DFT results

[PBE] cubic In₂O₄W (#227): average volume per atom = 19.4 Å³ per atom
[r²SCAN] triclinic Ag₂F₈KZr (#2): formation enthalpy = -2.73 eV per atom
[r²SCAN] LiGaSe2 (Pna21): mass per unit volume = 4.16 g/cm^3, E_hull (compound itself excluded from the hull) = -81 meV atom⁻¹, cohesive energy (E_coh) = 3.42 eV per atom [measured: density 4.24 g/cm³ (single crystal, calculated from X-ray cell)]
[r²SCAN] rhombohedral AsBeLi (#160): average volume per atom = 13.4 Å³ per atom [measured: AsBeLi (P4/nmm): volume 14.57 Å³/atom (diffraction)]
[r2SCAN+rVV10] trigonal AuBiTe₂ (#156): total magnetic moment per atom = 0.00 μB/atom
[r²SCAN] YCr4P2 (P42/mnm): total magnetic moment per atom = 0.00 μB/atom
[r2SCAN+rVV10] trigonal nitrogen(IV) oxide (#164): formation enthalpy = -0.05 eV per atom
[PBE] orthorhombic CoLi₄O₄ (#63): average volume per atom = 10.0 Å³ per atom
[PBE] rhombohedral Fe₃Ge₂Mn₂ (#160): mass per unit volume = 8.02 g/cm^3, E_hull (compound itself excluded from the hull) = 47 meV atom⁻¹, cohesive energy (E_coh) = 4.35 eV per atom, total DOS at the Fermi energy = 0.56 per eV per atom
[r²SCAN] monoclinic CuGeO₆Te (#7): shear modulus of elasticity = 91 GPa, Young's modulus = 237 GPa
[r2SCAN+U] monoclinic Co₈K₁₄O₂₃ (#12): shear modulus of elasticity = 19 GPa, Young's modulus = 48 GPa
[PBE] Ta3ReRu2 (P-3m1): shear modulus of elasticity = 83.3 GPa, Young's modulus = 226 GPa
[r²SCAN] orthorhombic Co₂HMnTi (#71): max. atomic moment = 3.30 μ_B, μ_0M = 1.31 T, Fermi-level spin polarization magnitude = 83 %, energetic preference for ferromagnetism over the lowest-lying alternative ordering = 82 meV per magnetic atom
[r²SCAN] orthorhombic Mg₂MnN₃ (#36): mass per unit volume = 3.45 g/cm^3, E_hull (compound itself excluded from the hull) = 107 meV atom⁻¹, cohesive energy (E_coh) = 4.22 eV per atom
[r2SCANh] NaBiO2 (C2/c): formation enthalpy = -1.45 eV per atom
[r²SCAN] tetragonal Br₇Ni₂Rb₃ (#139): max. atomic moment = 1.48 μ_B, μ_0M = 0.00 T, energetic preference for ferromagnetism over the lowest-lying alternative ordering = -184 meV per magnetic atom